Calculated properties

Experiment gives O5Sb2 (phase not stated) a band gap of 3.0 eV (anodic passive film on the metal). When O5Sb2 [C2/c] is calculated with DD-r2SCANH with spin-orbit coupling, the calculated energy gap is 3.34 eV.
We ran HSE06 hybrid DFT on Al2CdN4Si [Cmc2_1] and found that its calculated energy gap is 3.63 eV.
We ran HSE06 hybrid DFT on Cu2S2Se2SnZn [Fmm2] and found that its calculated energy gap is 0.84 eV.
We ran DD-r2SCANH with spin-orbit coupling on ordered GeTe0.4S1.6 [P-4] and found that its calculated energy gap is 3.42 eV.
When Cs2Ga2Te3S [C2/c] is calculated with HSE06 hybrid DFT, the calculated energy gap is 1.81 eV.
We ran r2SCAN meta-GGA on Nb4VSi3 [I4/mcm] and found that its calculated energy gap is 0.00 eV.
When AgC2O6Sc [R-3] is calculated with r2SCAN+rVV10, the calculated energy gap is 3.22 eV.
When Li10Lu10O19 [P2] is calculated with HSE06 hybrid DFT, the calculated energy gap is 2.27 eV.
We ran HSE06 hybrid DFT on AlAsO20Si2Y8 [P1] and found that its calculated energy gap is 5.90 eV.
When C2N4Sn [Pbcn] is calculated with HSE06 hybrid DFT, the calculated energy gap is 3.75 eV.
When O7Si2Tl2 [P2_1/c] is calculated with r2SCAN meta-GGA, the calculated energy gap is 1.65 eV.
We ran HSE06 hybrid DFT on MoO8Sr5 [Pnnm] and found that its calculated energy gap is 2.91 eV.
When AsO4Ta [Pna2_1] is calculated with DD-RSH-CAM with spin-orbit coupling, the calculated energy gap is 5.42 eV.
When GaSb (F-43m) is measured, the band gap is 0.7 eV (zincblende, 300 K). We ran HSE06+D3 on zinc-blende GaSb [F-43m] and found that its calculated energy gap is 1.11 eV.
In the lab, MgTe (P63mc) shows a band gap of 3.49 eV (β, wurtzite, direct). We ran r2SCAN+rVV10 on wurtzite MgTe and found that its calculated energy gap is 3.15 eV.
We ran HSE06+D3 on Y2NiBi2 [R3m] and found that its calculated energy gap is 0.00 eV.